Computed values

Within r²SCAN, Ca2SeTe (P4/mmm) is found to have a volumetric mass density of 4.026 g cm⁻³, a ⟨d_NN⟩ of 3.092 Å, a unit cell dimension a of 4.373 Å, a c of 6.184 Å and a mean distance d_avg of the 6 nearest atoms from the Ca site of 3.092 Å. Within r²SCAN, Ga4Al4P3As5 (Cm) (on the lattice of In4Al4P3As5) (remark: without LO-TO splitting) is found to have an ω_max(Γ) of 385 cm^-1. CaSnO3 (calcium stannate) (Imma) was studied in r2SCAN+rVV10 (remark: doubtful: it includes the strain energy of another functional's geometry), where its E − E(R-3) equals 10.04 meV/atom. Ta2W3 (R-3m) was studied in PET-OMAD-S (machine-learned potential) (remark: without LO-TO splitting), where its ω_max(Γ) equals 195 cm^-1. HgZn3SeTe3 (R3m) was studied in SevenNet-l3i5 (machine-learned potential), where its softest optical mode frequency at q = 0 (negative if unstable) equals 22.11 cm^-1. Within r²SCAN, RuIrGe2 (P4/mmm) is found to have a volume of 14.1 Å3/atom. Al2PAs (R3m) was studied in GFN1-xTB (tight binding), where its Hill-averaged shear modulus G_H equals 33.58 GPa, its Hill Young's modulus E_H equals 86.63 GPa, its elastic constant C11 equals 122.0 GPa, its elastic constant C12 equals 47.34 GPa, its elastic constant C13 equals 38.04 GPa and its elastic constant C33 equals 127.5 GPa. Within r2SCAN+D3(BJ), SrLu2S2H4 (I4/mmm) (+0.5% uniaxial strain along [100]) is found to have a volume of 14.4 Å3/atom. BaSrZnAs2 (Cmc21) (at the lattice parameters of BaSrZnP2) was studied in HSE, where its theoretical bandgap equals 1.16 eV. PdSn (P63/mmc) was studied in HSE (remark: without LO-TO splitting), where its ω_max(Γ) equals 226 cm^-1. B20 RuGe (uniaxially strained by +0.5% along [110]) was studied in GGA-PBEsol, where its E_strain equals 0.266 meV/atom and its axial stress under uniaxial loading (tensile positive) equals 1.209 GPa. Within GGA-PBEsol, Au3InSnBi (R3) is found to have a softest optical mode frequency at q = 0 (negative if unstable) of 33.73 cm^-1. Within HSE, Ca2La4Pd3Pt3 (I4/mmm) is found to have a theoretical bandgap of 0.00 eV. GaS (R-3m) (-1.5% uniaxial strain along [0001], other dimensions held) was studied in TPSSh, where its theoretical bandgap equals 2.17 eV. Experimentally, GaS (3-layer polytype, R-3m) has a band gap of 2.55 eV (film, room-temperature photoluminescence). Ba2RhPd (R3m) was studied in r²SCAN, where its softest optical mode frequency at q = 0 (negative if unstable) equals 48.06 cm^-1. Within SevenNet-0 (machine-learned potential), Ba2ZnH6 (P-3m1) (remark: without LO-TO splitting) is found to have an ω_max(Γ) of 1148 cm^-1.